HSE06 gives a Cd$_{3}$HgS$_{3}$Se(010) slab (Cm) (thickness t = 4.2 Å) an EA of 3.6 eV.
PBEsol gives YSc$_{3}$Al$_{4}$O$_{12}$ (Pm) a mean atomic volume of 9 A^3/atom.
N12 gives a neutral H interstitial defect ($\mathrm{H_{i}}$) in Ba$_{2}$Pd$_{6}$AlB (C2/m) (30-atom supercell) a mean density of states in a window of roughly ±0.4 eV centred on E$_{F}$ of 0.427 states/eV per atom.
r2SCAN predicts that Zn$_{2}$ZrGe$_{2}$ (Cmcm) has a mean atomic volume of 17 A^3/atom.
PBEsol gives a Ru-for-Bi substitution ($\mathrm{Ru_{Bi}}$) in Bi$_{2}$Al$_{4}$O$_{9}$ (Pbam) (1/4 substitution) a cell spin magnetic moment of 1 Bohr magnetons and a highest spin moment of any atom of 0.618 Bohr magnetons.
DD-PBE0 gives ordered Sc$_{0.4}$Al$_{0.6}$N (Imm2) a calculated largest energy gap near the Fermi level of 4.162 eV and a calculated E$_{LUMO}$ − E$_{HOMO}$ of 4.162 eV.
r2SCAN gives a neutral Sb vacancy in Cs2Li4AsSb (Pmm2) (32-atom cell) a cell spin magnetic moment of 1 Bohr magnetons and a highest spin moment of any atom of 0.036 Bohr magnetons.
HSE06 predicts that Th$_{3}$Pt$_{4}$ (R$\bar{3}$) has a formation energy per atom of -1.4 eV atom⁻¹.
r2SCAN predicts that LaRuGe (P4/nmm) has a mean density of states in a window of roughly ±0.2 eV centred on E$_{F}$ of 0.760 states/eV per atom.
r2SCAN gives the (010) facet of nickel tungstate (NiWO$_{4}$) (P2/c) (thickness t = 11.2 Å) (remark: not the ground state) a highest spin moment of any atom of 1.675 Bohr magnetons.
vdW-DF-cx predicts that BaPdO$_{3}$ (C2/m) has a formation energy per atom of -1.7 eV atom⁻¹.
r2SCAN predicts that VW$_{4}$Si$_{3}$ (I4/mcm) has a mean atomic volume of 14 A^3/atom.
PBEsol predicts that a neutral V-on-Ni antisite in V2NiAu (P4/mmm) (32-atom cell) (remark: doubtful) has a cell spin magnetic moment of 0.455 Bohr magnetons.
rSCAN predicts that a 2D sheet of Sn$_{4}$PtS$_{5}$Se$_{5}$ (Cm) (2 ML) (remark: doubtful) has an ionization energy of 6.3 eV.
HSE06 gives the (010) facet of silver gallium sulfide (AgGaS$_{2}$) (Pna2$_{1}$) (thickness t = 11.9 Å) a γ$_{surf}$ of 0.4 J/m2.
r2SCAN gives a CoAuCu$_{4}$Sn$_{6}$(100) slab (C2/m) (thickness t = 12.5 Å) a γ$_{surf}$ of 1.1 J/m2.
MS0 predicts that an As-for-Se substitution ($\mathrm{As_{Se}}$) (site 1 of 3) in ZrSn$_{4}$S$_{7}$Se$_{3}$ (P3m1) (1/9 substitution) (remark: doubtful: it includes the strain energy of another functional's geometry) has a substitution energy of 1.7 eV.
PBEsol gives Zn substituting for Al (site 2 of 2) in HgAl2S4 (I-4) (1 in 16) a substitution energy of 2.6 eV.
LDA gives Y$_{2}$SbTe (P4/mmm) a mean density of states in a window of roughly ±0.2 eV centred on E$_{F}$ of 0.395 states/eV per atom and a mean Fermi velocity ⟨v$_{F}$⟩ of 6.863 10⁵ m/s.
r2SCAN predicts that an As-for-Al substitution ($\mathrm{As_{Al}}$) (site 3 of 3) in WAl$_{5}$ (P6$_{3}$22) (2.5% As doping) has a mean density of states in a window of roughly ±0.4 eV centred on E$_{F}$ of 0.206 states/eV per atom.
r2SCAN+rVV10 predicts that Y$_{3}$NiAl$_{3}$Ge$_{2}$ (P$\bar{6}$2m) has a mean atomic volume of 19 A^3/atom. In the lab, it shows a volume of 19.31 Å³/atom (diffraction).
SCAN predicts that Rb$_{2}$Ag$_{2}$HfTe$_{4}$ (C222) (remark: doubtful: it includes the strain energy of another functional's geometry) has a formation energy per atom of -0.8 eV atom⁻¹.
HSE06 gives RbKNaLiTe$_{2}$ (Pmm2) a CBM effective mass of 0.24 m0.
vdW-DF3-opt2 gives Au$_{9}$Ag$_{2}$Sn (P4/mmm) a mean density of states in a window of roughly ±0.4 eV centred on E$_{F}$ of 0.341 states/eV per atom.